Computed values

* BiHfBaKO6 [F-43m], pressure: 12 GPa: mBJ electron band mass 0.39 m₀
* BiSrS2F [P4/nmm]: PBEsol+D3(BJ) theoretical energy gap 0.78 eV; vs observed: optical gap = 1.07 eV (at an unstated temperature, by optical absorption, on a powder)
* ordered Sn0.25Ge0.25Si0.5O2 [P1], (001) plane strained biaxially by -0.5%: PBE (remark: doubtful) hole conductivity effective mass (directional harmonic mean) 3.530 m₀
* ZrAu [Pm-3m]: PBEsol (remark: doubtful) crystallographic density Dx 12.34 g/cm³
* BaHI [P4/nmm]: GW (G0W0@LDA) theoretical lowest direct band-gap energy E_dir 3.797 eV
* ZrC [Fm-3m], with the lattice vectors of NbC: MACE-MPA-0 (machine-learned potential) isotropic shear modulus μ (Hill approximation) 208.5 GPa, VRH Young's modulus 532.1 GPa, elastic stiffness constant C11 775.2 GPa, elastic stiffness constant C12 206.5 GPa, elastic stiffness constant C44 169.1 GPa, ν (Hill average) 0.276; vs observed: unstrained ZrC (B1, Fm-3m): shear modulus = 178 GPa (300 K), Young's modulus = 400 GPa; unstrained ZrC (cubic, Fm-3m): Poisson's ratio = 0.19
* WNbS4 [P-6m2]: PBE+D3(BJ) lowest Γ-point phonon frequency excluding acoustic modes (imaginary reported as negative) 28.11 1/cm
* GaAgCoSb [Pmn21]: PBE formation enthalpy 0.07 eV/atom
* HfSiO4 [P-6m2], ε_biax = -4.5% in the (0001) plane, all other strains zero: r2SCAN+rVV10 hole conductivity effective mass (directional harmonic mean) 1.848 m₀, energy difference ΔE with respect to the unstrained lattice 82.44 meV/atom, mean in-plane stress σ∥ (positive = tensile) -13.43 GPa
* In4BP5 [Cm], +2% biaxial strain in the (001) plane: r2SCAN hole conductivity effective mass (directional harmonic mean) 0.167 m₀, energy difference ΔE with respect to the unstrained lattice 6.888 meV/atom, mean in-plane stress σ∥ (positive = tensile) 2.490 GPa
* ordered TiS0.5Se1.5 [P3m1]: r2SCAN+rVV10 (remark: doubtful: the gap is so narrow that the bands may be crossed or inverted) theoretical lowest direct band-gap energy E_dir 0.844 eV
* CrMnTe2 [R3m]: BLYP net spin moment 2.25 μ_B/atom
* SnVTe4 [P3m1], FM: PBE+D3(BJ) net spin moment 0.25 μ_B/atom
* ReTaS4 [P-6m2]: rev-vdW-DF2 near-Fermi-level density of states (DOS, window half-width ≈ 0.2 eV) 0.722 states/eV per atom
* ordered Ca0.5Sr0.5HfO3 [P4/mmm], pressure: 5 GPa: HSE06@PBE theoretical energy gap 5.63 eV
* NiPdPt2Co2 [C2/m]: EAM (force field) B0 219 GPa
* LuNaS2 [R-3m], +2.4% shear, axes [1-100] and [11-20]: PBE ⟨dNN⟩ 2.739 Å, smallest first-neighbour distance of sulfur 2.688 Å, d_max from S to its first coordination shell 2.939 Å
* ordered Sn0.75Ge0.25S0.25Se1.75, two-dimensional (2D) nanosheet, biaxial strain ε∥ = +1%: PBEsol (remark: doubtful) EA 5.51 eV
* Mo2TiWS8 [Pmm2]: optB88-vdW near-Fermi-level density of states (DOS, window half-width ≈ 0.4 eV) 0.306 states/eV per atom
* ordered Zr0.5Hf0.5O2 [P21/m], pressure: 6 GPa: MACE-MPA-0 (machine-learned potential) V/N 11.2 Å³ per atom
* V5HfCN5 [P3m1]: PBE near-Fermi-level density of states (DOS, window half-width ≈ 0.4 eV) 0.665 states/eV per atom
* CdI2 [P42/nmc], with the lattice vectors of HgI2: LDA isotropic shear modulus μ (Hill approximation) 7.23 GPa, VRH Young's modulus 19.11 GPa, elastic stiffness constant C11 36.03 GPa, elastic stiffness constant C12 7.60 GPa, elastic stiffness constant C13 14.34 GPa; vs observed: unstrained CdI2 (CdI2 type, P-3m1): shear modulus = 8.51 GPa (298 K, Hill average of single-crystal elastic constants, Brillouin scattering)
* RbCl [Fm-3m], with the lattice vectors of KCl: HSE06@PBE theoretical energy gap 6.82 eV; vs observed: unstrained RbCl (Fm-3m): band gap = 8.5 eV
* Ta [Im-3m]: PET-OMat-S (machine-learned potential) isotropic shear modulus μ (Hill approximation) 34.41 GPa, VRH Young's modulus 97.27 GPa, elastic stiffness constant C11 226.3 GPa, elastic stiffness constant C12 167.9 GPa, elastic stiffness constant C44 38.42 GPa; vs observed: shear modulus = 69.2 GPa (bcc), Young's modulus = 186 GPa (wire), C11 = 267 GPa (bcc, single crystal, 298 K), C12 = 161 GPa (bcc, single crystal, 298 K), C44 = 82.5 GPa (bcc, 298 K)
* Ti3NbSi4 [Pmmm]: LAK (remark: doubtful: it includes the strain energy of another functional's geometry) formation enthalpy -0.39 eV/atom
* Al7YN8 [Cmmm]: PBEsol (remark: doubtful) electron band mass 0.40 m₀
* ordered Sn2.25Ge0.75O4 [C222]: MACE-MPA-0 (machine-learned potential) V/N 15.7 Å³ per atom
* GaSe [I4/mcm], [110] axis strained uniaxially by +1.2%: r2SCAN theoretical energy gap 0.29 eV; vs observed: unstrained GaSe (layered): band gap = 2.05 eV (300 K, direct)
* PdHfSi [Pnma]: PBE V/N 16.3 Å³ per atom; vs observed: volume = 16.05 Å³/atom (diffraction)
* Ti3WSi4 [Pmm2], pressure: 8 GPa: PBEsol near-Fermi-level density of states (DOS, window half-width ≈ 0.2 eV) 0.471 states/eV per atom
* NbNBr [Pmn21], [100] axis strained uniaxially by +1%: r2SCAN near-Fermi-level density of states (DOS, window half-width ≈ 0.2 eV) 0.426 states/eV per atom
* PAsO4 [Pnma]: PBE+rVV10L theoretical energy gap 4.63 eV